Calculated properties

HSE06 run on Mg2ZrPbO6 (R3), +1% biaxial strain in the (0001) plane finished: strain component in the direction normal to (0001) = -0.735 %
MACE-MPA-0 (machine-learned potential) run on SrPbHf2O6 (Imm2), +0.75% biaxial strain in the (100) plane finished: cell volume per atom = 14.2 Å³ per atom
r2SCAN run on CoMnGe (P6_3/mmc), uniaxial [11-20] strain of -2.25%, laterally clamped finished: magnetic moment per atom = 1.43 μ_B/atom; vs measured: unstrained CoMnGe (P63/mmc): net moment 0.927 μB/atom
LDA run on Ag2Mo (Immm) (remark: doubtful) finished: magnetic moment per atom = 0.24 μ_B/atom
EAM (force field) run on CoNiAgCu (Pmm2) finished: modulus of rigidity (Hill average) = 33.79 GPa, Young's modulus (Voigt–Reuss–Hill average) = 93.13 GPa, isotropic Poisson ratio (VRH) = 0.378, polycrystalline longitudinal sound velocity = 4.335 km s⁻¹, polycrystalline transverse sound velocity = 1.919 km s⁻¹, θ_D from elastic constants = 273.7 K
TASK run on Ga2Ni4La2Ca (C2/m), sheared by +0.75% between the [001] and [010] axes finished: density of states N(E) averaged over approximately E_F ± 0.2 eV = 0.561 states/eV per atom
LDA run on CsRbAg6Te4 (C2/m), +1.6% uniaxial strain along [001] (remark: doubtful: the result may have an error that comes from the set-up or the analysis) finished: orientationally averaged effective hole mass (harmonic average) = 0.578 m_0
r2SCAN run on Co2Pt2Ni3Al7 (P4/mmm), +1% biaxial strain in the (001) plane finished: density of states N(E) averaged over approximately E_F ± 0.4 eV = 0.452 states/eV per atom
PBEsol run on Cu4Lu3YC4 (Fmm2) finished: cell volume per atom = 14.7 Å³ per atom
PBEsol run on Pt2NbW (Cmmm) finished: cell volume per atom = 15.4 Å³ per atom
optB88-vdW run on Cu6Ba3SiGe2 (C2/m), +2.25% (001) biaxial strain finished: density of states N(E) averaged over approximately E_F ± 0.4 eV = 0.409 states/eV per atom
PBEsol run on RuLiSi2O6 (R3) finished: density of states N(E) averaged over approximately E_F ± 0.2 eV = 0.506 states/eV per atom, DOS spin polarization near E_F = -97.17 %, maximum spin magnetic moment on a single atom = 0.628 Bohr magnetons